Formula; Space group; Case; Functional; Remark; Phonon-limited basal-plane resistivity at room temperature [μΩ-cm]; Phonon resistivity ρ_ph parallel to c at room temperature [μΩ-cm]; EPC constant λ; Electronic mean free path ℓ at room temperature [nm]; experimental value
Ru-Pd compound RuPd; P-3m1, No. 164; -; DFT-r2SCAN; -; 10.34; 15.99; 0.468; 6.941; -
Hf3NbCN2; I4mm, No. 107; -; DFT-r2SCAN; -; 43.14; 42.06; 0.520; 4.133; -
La-Cu-Ga-Al compound LaCuGa2Al4; P4/mmm, No. 123; -; DFT-r2SCAN; -; 19.54; 27.84; 0.285; 12.05; -
Cu-Al compound CuAl3; P-3m1, No. 164; -; DFT-r2SCAN; -; 4.411; 4.015; 0.342; 18.90; -
Ag-Sc-Zr compound AgSc4Zr; P4/mmm, No. 123; keeping the MgSc4Zr lattice; DFT-PBEsol; -; 74.21; 162.3; 0.744; 1.847; -
Zr4Ge2CN; P-3m1; -; DFT-r2SCAN; -; 27.82; 51.02; 0.687; 4.298; -
alpha-titanium; P6_3/mmc, No. 194; uniaxially strained by +1% along [0001]; DFT-r2SCAN; -; 45.59; 43.73; 0.523; 3.006; "unstrained Ti (P63/mmc): resistivity = 45.35 μΩ cm (single crystal, in the basal plane, 273 K); unstrained Ti (hcp, P63/mmc): electron–phonon coupling constant = 0.38; unstrained Ti (hexagonal, P63/mmc): resistivity = 48 μΩ cm (single crystal, along c, 298 K)"
zirconium monophosphide (ZrP); R3m, No. 160; -; DFT-r2SCAN; doubtful; 30.83; 78.62; 0.129; 12.70; -
HfNiP; P-6m2; -; DFT-PBEsol; -; 41.26; 42.25; 0.779; 3.416; -
Y2HfP3; I4/mmm; -; DFT-r2SCAN; -; 26.55; 17.62; 0.381; 10.02; -
Y-Zn-Al compound Y4ZnAl3; P4/mmm, No. 123; -; DFT-r2SCAN; -; 22.38; 25.73; 0.228; 9.710; -
Nb6CN5; P-31m, No. 162; -; DFT-r2SCAN; -; 29.29; 19.12; 0.358; 7.545; -